Calculated properties

formula & space group & system & theory & remark & result & measured \\
\hline
Al$_{3}$NiPt(11$\bar{2}$0) & P3m1 & 8.3 Å film & r²SCAN+rVV10 & - & surface formation energy 1.90 J/m2 & - \\
tsumoite (bismuth monotelluride) & - & In at the Bi position (site 1 of 3), 1 in 18 & PBE+D3(BJ) & - & lattice parameter along the a axis 4.397 angstrom; c lattice constant 23.89 angstrom; average distance from the dopant site to its 6 nearest neighbors 3.069 angstrom; change in average atomic volume -0.662 % & - \\
GeSi15 & Cm & P substituting for Si (site 3 of 15), 1 in 45 & WC & doubtful: it includes the strain energy of another functional's geometry & ΔE$_{sub}$ 0.20 eV & - \\
lead telluride (PbTe) & Fm$\bar{3}$m & (110) face, 9.0 Å film & RPBE & doubtful: it includes the strain energy of another functional's geometry & surface formation energy 0.16 J/m2 & - \\
zinc-blende gallium phosphide(110) & - & 17.3 Å film & HSE06@PBE & - & CBM depth below vacuum 4.03 eV & electron affinity = 3.74 eV ((110) face, photoemission ionisation energy less the band gap) \\
Hf2TiSi3O12 & P2 & - & GGA-PBE & doubtful & m$_{h}$* (harmonic average over directions) 2.268 mₑ & - \\
chalcopyrite silver gallium telluride(110) & - & 6.7 Å film & PET-OMat-S (machine-learned potential) & - & surface formation energy 0.21 J/m2 & - \\
B1 yttrium nitride(110) & - & 5.2 Å film & DFT-LDA & doubtful: it includes the strain energy of another functional's geometry & surface formation energy 2.89 J/m2 & - \\
Al$_{3}$Ba$_{3}$SiGe$_{2}$(10$\bar{1}$0) & R32 & 6.6 Å film & r²SCAN+D3(BJ) & - & vacuum work function 3.20 eV & - \\
Be$_{2}$RbBO$_{3}$F$_{2}$ & R32 & neutral Be vacancy, 36-atom cell, from the pure elements & SevenNet-0+D3(BJ) (machine-learned potential) & - & formation enthalpy 9.23 eV & - \\
lithium chloride (LiCl) & R$\bar{3}$m & under +1% of biaxial strain in the (111) plane & GGA-PBEsol & - & calculated largest energy gap near the Fermi level 6.216 eV; calculated highest occupied to lowest unoccupied eigenvalue gap 6.216 eV & unstrained LiCl (phase not stated): band gap = 9.4 eV (minimum gap) \\
PdHf$_{2}$ & I4/mmm & neutral Hf vacancy, 27-atom cell, Hf-rich & SevenNet-0 (machine-learned potential) & - & formation enthalpy 2.48 eV & - \\